DFT results

HSE03 gives a sheet of HfNI [R-3m] (1 layer) an E_vac − E_VBM of 5.42 eV.
GGA-PBE predicts that the orthorhombic In2Al3P5 (100) surface [Imm2] (thickness t = 4.0 Å) has an E_vac − E_VBM of 5.79 eV.
WC predicts that the (11-20) surface of ScAlN2 [R-3m] (7.6 Å film) has an E_vac − E_VBM of 3.50 eV.
HSE06@PBE gives an ultrathin sheet of orthorhombic GeSe (3L) an E_vac − E_VBM of 4.78 eV. Experimentally, GeSe (orthorhombic (GeS-type, Pnma)) has an ionisation energy of 5.47 eV (photoemission).
PBE0@PBE predicts that an ultrathin sheet of monoclinic Li3AuH4O4 [Cm] (1L) (remark: doubtful) has an E_vac − E_VBM of 4.73 eV.
HSE06@PBE gives the orthorhombic MgZnO2 (100) surface [Pmn2_1] (thickness t = 4.9 Å) an E_vac − E_VBM of 7.13 eV.
RPBE gives the (11-20) surface of alpha-GeTe [R3m] (16.9 Å film) an E_vac − E_VBM of 4.64 eV.
GGA-PBEsol predicts that the (10-10) surface of wurtzite MgSe [P63mc] (3.7 Å film) has an E_vac − E_VBM of 6.21 eV.
HSE06@PBE predicts that the orthorhombic CdBiS2Cl (001) surface [Pnma] (thickness t = 12.5 Å) has an E_vac − E_VBM of 5.70 eV.
GGA-PBEsol gives the ilmenite-type ZnTiO3 (0001) surface (thickness t = 4.6 Å) an E_vac − E_VBM of 6.03 eV.
r²SCAN predicts that the tetragonal SrHfO3 (100) surface (thickness t = 11.4 Å) has an E_vac − E_VBM of 6.30 eV.
r²SCAN predicts that the rhombohedral GaIn3As4 (11-20) surface [R3m] (thickness t = 10.8 Å) has an E_vac − E_VBM of 5.12 eV.
PBEsol+D3(BJ) gives an ultrathin sheet of rhombohedral Bi2Se3 (2L) an E_vac − E_VBM of 5.61 eV.
GGA-PBE gives the chalcopyrite MgSiN2 (110) surface [I-42d] (thickness t = 4.9 Å) an E_vac − E_VBM of 5.00 eV.
revPBE predicts that the (11-20) surface of Pb2SSe [R-3m] (8.5 Å film) has an E_vac − E_VBM of 4.51 eV.
LDA gives an ultrathin sheet of tetragonal Sb2O2BrI [P4mm] (2L) (remark: doubtful) an E_vac − E_VBM of 6.47 eV.
r²SCAN+D3(BJ) gives the (100) surface of Ga2AlSbAs2 [I-4m2] (8.2 Å film) an E_vac − E_VBM of 5.02 eV.
LDA gives the orthorhombic K4NaCl5 (010) surface [Immm] (thickness t = 6.2 Å) an E_vac − E_VBM of 6.43 eV.
GGA-PBEsol predicts that the rhombohedral LiAgCl2 (11-20) surface [R3m] (thickness t = 6.0 Å) has an E_vac − E_VBM of 6.42 eV.
HSE06@PBE gives a (100) slab of Mg3H2Cl4 (slab thickness of about 7 Å, indexed in the ordered cell, Cl atoms nearest the surface replaced with I) an E_vac − E_VBM of 6.22 eV.
r²SCAN gives the monoclinic Al2GeSiO7 (010) surface [Cm] (thickness t = 7.8 Å) an E_vac − E_VBM of 7.68 eV.
GGA-PBEsol gives the (11-20) surface of InAlPSb [R3m] (8.4 Å film) an E_vac − E_VBM of 4.97 eV.
HSE06@PBE gives the monoclinic Ga5P2As3 (010) surface [Cm] (thickness t = 7.9 Å) an E_vac − E_VBM of 5.47 eV.
PBEsol+D3(BJ) predicts that a sheet of BAs has an E_vac − E_VBM of 4.96 eV.